Calculated properties

Q: What does HSE06 hybrid DFT give for Co₂LaBC in I4mm (remark: doubtful: it includes the strain energy of another functional's geometry)?
A: The formation energy is -0.1 eV/atom.

Q: What does DFT (PBEsol) give for B2 RhAl in Pm-3m?
A: The formation energy is -1.1 eV/atom.
Measurements on it find a formation enthalpy of -212.7 kJ/mol, or -1.102 eV/atom (powder, direct synthesis calorimetry).

Q: What does HSE06 hybrid DFT give for ZrNbC in P3m1 (1 + 1 superlattice) (remark: doubtful: it includes the strain energy of another functional's geometry)?
A: The formation energy is -0.6 eV/atom.

Task: estimate the MACE-MPA-0+D3(BJ) (machine-learned potential) result for BaSrOTe in Pma2 (2 + 2 superlattice).
Answer: formation energy -2.3 eV/atom

Q: What does r2SCAN meta-GGA give for hexagonal PdTe?
A: The formation energy is -0.4 eV/atom.
Experiment gives it a formation enthalpy of -9 kcal/mol (298 K).

Q: What does SevenNet-l3i5 (machine-learned potential) give for Ni₄Co₄N in Pmm2 (superlattice, 2/2 stacking)?
A: The formation energy is 0.0 eV/atom.

Task: estimate the DFT (PBEsol) result for Au₃K₂CsAs₂ in R-3m.
Answer: formation energy -0.5 eV/atom

Q: What does DFT (PBEsol) give for GaNi₄Sr₂Ge in Pmm2 (superlattice, 1/1 stacking)?
A: The formation energy is -0.4 eV/atom.

Task: estimate the MACE-MPA-0 (machine-learned potential) result for AlInZr₂ in Cmmm.
Answer: formation energy -0.4 eV/atom

Q: What does HSE06 hybrid DFT give for GaAlNi₄Si₂Ge₄ in P1 (superlattice, 1/1 stacking) (remark: doubtful: it includes the strain energy of another functional's geometry)?
A: The formation energy is -0.3 eV/atom.

Q: What does r2SCAN meta-GGA give for Sb₃TeS in P2/m (superlattice, 1/1 stacking)?
A: The formation energy is -0.1 eV/atom.

Q: What does r2SCAN meta-GGA give for Al₄Co₆NiFe in Pmmm (superlattice, 1/1 stacking) (remark: doubtful: it includes the strain energy of another functional's geometry)?
A: The formation energy is -0.4 eV/atom.